DFT results

1. bismuth disulfide (BiS$_{2}$) in No. 12, (001) surface, slab thickness = 22.0 Å: DFT-PBEsol conduction band minimum below the vacuum level 3.89 eV
2. (11$\bar{2}$0) HgZnSeTe surface in No. 156, slab thickness = 10.8 Å: PBEsol+D3(BJ) conduction band minimum below the vacuum level 4.51 eV
3. BiTeCl in P63mc, sheet, 3 layers: PBE+D3(BJ) (remark: doubtful) conduction band minimum below the vacuum level 6.58 eV
4. Ge$_{2}$SSe in No. 11, atomically thin sheet, 1 layer thick: HSE06@PBE conduction band minimum below the vacuum level 3.08 eV
5. SnPtS$_{4}$ in No. 12, atomically thin sheet, 1 layer thick: DFT-PBE conduction band minimum below the vacuum level 4.59 eV
6. calcium fluoride (CaF$_{2}$) in No. 26, (010) surface, slab thickness = 16.7 Å: DFT-PBE conduction band minimum below the vacuum level 2.17 eV
7. SnSi3 in P3m1, (11-20) surface, 6.1 Å film, hydrogen-capped: DFT (LDA) conduction band minimum below the vacuum level 3.26 eV
8. (11$\bar{2}$0) GaAlN$_{2}$ surface in No. 156, slab thickness = 6.3 Å: DFT-PBE conduction band minimum below the vacuum level 3.67 eV
9. (11$\bar{2}$0) PtSeTe surface in No. 156, slab thickness = 3.9 Å: DFT-PBE conduction band minimum below the vacuum level 4.19 eV
10. (110) ThPdSn surface in No. 216, slab thickness = 9.5 Å: DFT-r2SCAN conduction band minimum below the vacuum level 3.29 eV
11. AlN in F-43m, (110) surface, 4.6 Å film: DFT-PBEsol conduction band minimum below the vacuum level 3.60 eV [experiment: AlN (wurtzite, P63mc): electron affinity 1.9 eV (298 K)]
12. WMoS$_{2}$Te$_{2}$ in No. 8, atomically thin sheet, 1 layer thick: HSE06@PBE conduction band minimum below the vacuum level 3.44 eV
13. BiSbS$_{3}$ in No. 8, atomically thin sheet, 3-layer slab: DFT (LDA) (remark: doubtful) conduction band minimum below the vacuum level 5.77 eV
14. (11$\bar{2}$0) Al$_{2}$CS surface in No. 166, slab thickness = 9.6 Å: DFT-PBE conduction band minimum below the vacuum level 4.59 eV
15. (11$\bar{2}$0) In$_{5}$P$_{2}$As$_{3}$ surface in No. 160, slab thickness = 6.4 Å: DFT (LDA) conduction band minimum below the vacuum level 4.72 eV
16. gallium(III) nitride (GaN), (10$\bar{1}$0) surface, slab thickness = 13.8 Å: DFT-r2SCAN conduction band minimum below the vacuum level 3.87 eV [experiment: electron affinity 4.06 eV ((10-10) face, scanning tunnelling spectroscopy in vacuum)]
17. (11$\bar{2}$0) InGaAsSb surface in No. 156, slab thickness = 6.6 Å: PBE+D3 conduction band minimum below the vacuum level 4.45 eV
18. lithium zinc antimonide (LiZnSb) in No. 186, (11$\bar{2}$0) surface, slab thickness = 8.7 Å: HSE06@PBE conduction band minimum below the vacuum level 3.11 eV
19. Al2PAs in R3m, (11-20) surface, 3.9 Å film: HSE06@PBE conduction band minimum below the vacuum level 3.42 eV
20. InGaAl2Sb4 in Cm, (010) surface, 8.8 Å film: DFT-PBEsol conduction band minimum below the vacuum level 4.09 eV
21. (11$\bar{2}$0) Ga$_{2}$AlAs$_{3}$ surface in No. 156, slab thickness = 10.1 Å: PBE+D3(BJ) conduction band minimum below the vacuum level 4.30 eV
22. CdZn2Te3 in I-4m2, (100) surface, 11.0 Å film: DFT-r2SCAN conduction band minimum below the vacuum level 3.47 eV
23. (010) GeSi$_{5}$ surface in No. 44, 17.4 Å thick hydrogen-passivated film: DFT-PBE conduction band minimum below the vacuum level 3.60 eV
24. 2H-AuAlO2 in P63/mmc, (10-10) surface, 12.7 Å film: HSE06@PBE conduction band minimum below the vacuum level 4.21 eV